Formula & Space group & Case & Method & Remark & Result & measured \\
\hline
MAX-phase V$_2$GaC & - & - & LDA & - & density of states within about 0.2 eV of the Fermi level 0.582 states/eV per atom & - \\
Ni$_3$Au$_5$ & Cmmm, No. 65 & substitutional Ag on the Au site (Ag$_\text{Au}$) (site 1 of 3), 1 of 20 replaced & r²SCAN & - & lattice constant a 7.353 Å; lattice constant b 8.152 Å; lattice constant c 3.997 Å; mean distance from the doped site to its 12 nearest neighbours 2.801 Å; change in volume per atom -0.165 % & - \\
(11$\bar{2}$0) InGaNAs surface & R3m, No. 160 & film 9.3 angstroms in thickness & HSE06 & - & electron affinity 4.50 eV & - \\
Ba$_2$NiOsO$_6$ & Fm$\bar{3}$m, No. 225 & - & LDA & - & density of states within about 0.4 eV of the Fermi level 0.666 states/eV per atom; spin polarisation near the Fermi level 7.15 %; largest spin moment on one atom 1.465 μB & ordered moment = 2.13 μB (for Ni, 5 K, neutron powder diffraction in 45 kOe) \\
RbLiTe & P4/nmm & neutral H interstitial, 48-atom cell & MN15-L & doubtful: differences from other cells or methods may come from unequal k-meshes, smearings or other settings & largest spin moment on one atom 0.262 μB & - \\
MgZnPbMnO6 & R3 & - & PBEsol & - & electron effective mass 0.88 electron masses & - \\
Au$_8$Al & I4/mmm, No. 139 & - & PBEsol & - & formation energy -0.12 eV per atom & - \\
MoFeRhNi & I-4m2 & neutral Fe vacancy, 36-atom cell & r²SCAN & - & density of states within about 0.4 eV of the Fermi level 0.687 states/eV per atom; spin polarisation near the Fermi level -22.75 %; net spin moment of the cell 20.96 μB; largest spin moment on one atom 2.911 μB & - \\
TiTaC & P3m1, No. 156 & neutral C vacancy (V$_\text{C}$), 27-atom simulation cell, with respect to the elemental phases & r²SCAN & - & formation energy 2.62 eV & - \\
Sc$_2$CoP & Amm2, No. 38 & - & PBEsol & - & volume 16.0 Å³ per atom & - \\
(0 0 1) SrCuS$_2$ surface & Cmcm, No. 63 & film 4.5 angstroms in thickness & HSE06 & - & computed band gap 1.20 eV & - \\
Ti$_3$PdAl$_2$ & Cmmm, No. 65 & - & r²SCAN & - & density of states within about 0.4 eV of the Fermi level 0.934 states/eV per atom & - \\
La2YSc & Cm & neutral La vacancy (site 2 of 2), 36-atom cell & OFR2 & - & density of states within about 0.4 eV of the Fermi level 1.462 states/eV per atom & - \\
(1 1 0) Sr$_4$CaO$_5$ surface & I4/m, No. 87 & film 22.6 angstroms in thickness & PBEsol & - & ionization energy 3.46 eV & - \\
SrPdAgSi$_2$ & I$\bar{4}$m2, No. 119 & substitutional Zr on the Sr site (Zr$_\text{Sr}$), 1 of 5 replaced & HSE06 & - & substitution energy 0.02 eV & - \\
CaRuO4 & I41/amd & Na substituting for Ca, 1 in 6 & PBEsol & - & substitution energy 3.42 eV & - \\
LaNi$_8$P$_2$ & C2/m, No. 12 & neutral Ni vacancy (V$_\text{Ni}$) (next to 9 Ni and 2 P), 33-atom simulation cell, with respect to the elemental phases & r²SCAN & - & formation energy 1.17 eV & - \\
IrCo$_6$Pt & Pmmm, No. 47 & neutral Pt vacancy (V$_\text{Pt}$), 32-atom supercell & MS-B86bl & - & density of states within about 0.4 eV of the Fermi level 0.920 states/eV per atom; spin polarisation near the Fermi level -40.87 %; net spin moment of the cell 46.43 μB; largest spin moment on one atom 1.892 μB & - \\
LiHSe (lithium hydroselenide) & Cc, No. 9 & - & PBEsol & - & lattice constant a 5.770 Å; lattice constant b 5.742 Å; lattice constant c 6.363 Å & - \\
(0 0 1) Y$_2$Pt$_2$In$_3$ surface & C2/m, No. 12 & film 13.6 angstroms in thickness & r²SCAN & - & work function 4.05 eV & - \\
LaPtAuSi2 & - & (100) film, about 11 Å thick (on the ordered crystal's own axes) & PBEsol & - & work function 4.17 eV & - \\
HfTa2N & P4/nmm & (100) surface, 4.9 Å film & HSE06 & doubtful: it includes the strain energy of another functional's geometry & surface energy 2.66 J/m² & - \\
Ag$_2$Cu$_7$ & C2/m, No. 12 & - & EAM (force field) & - & bulk modulus 136 GPa & - \\
(10$\bar{1}$1) CaSn$_2$Bi$_2$ surface & R$\bar{3}$m, No. 166 & film 11.6 angstroms in thickness & PBEsol & - & surface energy 0.78 J/m² & - \\
ZrPd$_2$O$_6$ & P$\bar{3}$1m, No. 162 & substitutional Pt on the Pd site (Pt$_\text{Pd}$), 1 of 6 replaced & r2SCAN+D3(BJ)-ATM & - & computed widest gap near the Fermi level 1.407 eV; computed gap between filled and empty levels 1.407 eV & - \\
(0 0 1) Mg$_2$ZnO$_3$ surface & P4/nmm, No. 129 & film 12.7 angstroms in thickness & HSE06 & - & mean distance to the nearest neighbour 2.100 Å; distance between the film's outermost nuclei 10.56 Å; shortest distance between two atoms 2.086 Å & - \\
Hf2Al & I4/mcm & (100) surface, 13.5 Å film & PBEsol & - & surface energy 2.17 J/m² & - \\
Cd$_3$HgAs$_8$ & C222, No. 21 & - & PET-OMat-S (machine-learned potential) & - & formation energy -0.02 eV per atom & - \\
(11$\bar{2}$0) BaScIrO$_6$ surface & P312, No. 149 & film 5.3 angstroms in thickness & HSE06 & doubtful: this k-mesh is coarse for a metal & electron affinity 5.02 eV & - \\
GaAl$_3$As$_4$ & P3m1, No. 156 & substitutional Sn on the Ga site (Sn$_\text{Ga}$) (site 2 of 2), 25% Sn doping & HSE06 & - & computed widest gap near the Fermi level 0.267 eV; computed gap between filled and empty levels 0.089 eV; net spin moment of the cell 1 μB; largest spin moment on one atom 0.198 μB & undoped Ga0.25Al0.75As (alloy, F-43m): band gap = 2.0 eV (300 K, indirect, Schottky barrier photoresponse) \\
Mo$_2$V$_2$S$_3$Te$_5$ & P3m1, No. 156 & neutral antisite vanadium on the Te sublattice (site 5 of 5), 36-atom simulation cell, with respect to the elemental phases & r2SCAN+rVV10 & doubtful: it includes the strain energy of another functional's geometry & formation energy 1.66 eV & - \\
PtTe2 & P63mc & sheet, 2 layers & SG4 & - & density of states within about 0.2 eV of the Fermi level 0.337 states/eV per atom & - \\